Computed values

[DFT (LDA)] (100)-oriented tetragonal LaCo2SiP surface (I4mm, #107), 7.9 Å thick film: work function = 4.10 eV
[DFT-PBEsol] tetragonal H6AsNO4 (I-42d, #122), W_As, 1-in-4 replacement (remark: doubtful: it relaxed to a cell whose proportions differ from the given one's by over 8%): net spin moment of the cell = 1 μB, largest spin moment on one atom = 0.157 μB
[DFT-r2SCAN] Ga3AlP2Sb2 (P3m1): density of states within about 0.4 eV of the Fermi level = 0.043 states/eV per atom
[DFT-HSE06] GaAlN2 (Pna21), (010) surface, 9.4 Å film (remark: doubtful: the run may have ended in a false, metastable or unconverged electronic or spin state): electron affinity = 2.88 eV
[DFT-r2SCAN] rhombohedral CsAcS2 (R-3m, #166), Cl_S, 1-in-14 replacement: lattice constant a = 4.474 Å, lattice constant c = 24.30 Å, mean distance from the doped site to its 3 nearest neighbours = 3.186 Å, change in volume per atom = -0.507 %
[DFT-HSE06] Ba3Ti2S7 (I4/mmm), neutral Ba vacancy (12-fold site), 24-atom cell: calculated widest gap near the Fermi level = 0.330 eV, calculated gap between filled and empty levels = 0.000 eV
[DFT-r2SCAN] tetragonal Nb2MoSi2 (P4/mbm, #127): calculated band gap = 0.00 eV
[DFT-HSE06] Y8InSn5 (I-4), neutral Sn vacancy (site 2 of 2), 28-atom cell, from the pure elements (remark: doubtful: it includes the strain energy of another functional's geometry): formation energy = 2.76 eV
[DFT-PBEsol] monoclinic BaTa2S6 (C2/m, #12) (remark: doubtful): electron effective mass = 0.79 m_e
[DFT-HSE06] tetragonal Mg3ZrIr4 (P4/mmm, #123), Zr_Mg^{0} (site 1 of 3), 32-site supercell, all Δμ = 0 relative to the elemental phases (remark: doubtful: it includes the strain energy of another functional's geometry): formation energy = -2.16 eV
[HSE12s] (110)-oriented monoclinic Ba3Pd2Ge4 surface (C2/m, #12), 4.0 Å thick film (remark: doubtful: it includes the strain energy of another functional's geometry): surface energy = 0.64 J/m2
[DFT-PBEsol] monoclinic K2NaAu3C6 (C2/m, #12): electron effective mass = 0.36 m_e
[DFT-PBEsol] tetragonal Pd4Ag5 (I4/mmm, #139): elastic constant C33 = 189.4 GPa, elastic constant C44 = 73.82 GPa, Poisson's ratio (Hill average) = 0.351, longitudinal speed of sound in a polycrystal = 4.390 km/s, transverse speed of sound in a polycrystal = 2.101 km/s, elastic Debye temperature = 281.3 K
[DFT-r2SCAN] (100)-oriented TlSe-type In0.5Ga0.5Se surface (I4/mcm, #140), 8.1 Å thick film: density of states within about 0.2 eV of the Fermi level = 0.123 states/eV per atom
[r2SCAN+D3(BJ)-ATM] orthorhombic TaNbWVS8 (Pmm2, #25): density of states within about 0.4 eV of the Fermi level = 0.301 states/eV per atom, largest spin moment on one atom = 1.303 μB
[DFT-r2SCAN] Sc3Hf9Al22Ga2 (P1), close pair (remark: doubtful: the reference from which the result counts may be unsound): interaction energy of the pair (negative for attraction) = -0.030 eV
[r2SCAN+D3(BJ)-ATM] (110)-oriented tetragonal Ta4Ru3Al surface (P4/mmm, #123), 8.5 Å thick film: surface energy = 2.38 J/m2
[DFT-PBEsol] trigonal CsKNaP (P-3m1, #164) (remark: doubtful): hole mass (harmonic mean over directions) = 1.187 m_e
[PET-OMAD-S (machine-learned potential)] (100)-oriented orthorhombic ordered Ga0.4Al0.6As0.6Sb0.4 surface (Imm2, #44), 4.1 Å thick film: surface energy = 0.55 J/m2
[DFT-r2SCAN] zinc-blende beryllium telluride, Si_Be, 1-in-27 replacement: calculated widest gap near the Fermi level = 0.839 eV, calculated gap between filled and empty levels = 0.624 eV [experimental value: undoped BeTe (zincblende, F-43m): band gap = 2.7 eV]
[HSE06+D3(BJ)] monoclinic IrPt2S6 (C2/m, #12), V_Pt^{0}, 27-atom supercell: density of states within about 0.4 eV of the Fermi level = 0.259 states/eV per atom
[DFT-r2SCAN] (11-20)-oriented rhombohedral VCoSi surface (R-3m, #166), 5.6 Å thick film: largest spin moment on one atom = 2.064 μB
[SOGGA] Ru3PtNi3Ge4 (P3m1), neutral Pt-on-Ni antisite (site 2 of 3), 33-atom cell, from the pure elements (remark: doubtful: it includes the strain energy of another functional's geometry): formation energy = 0.30 eV
[SevenNet-l3i5 (machine-learned potential)] InSn2Sb (I-42d) (remark: without LO-TO splitting): highest zone-center phonon = 159 cm-1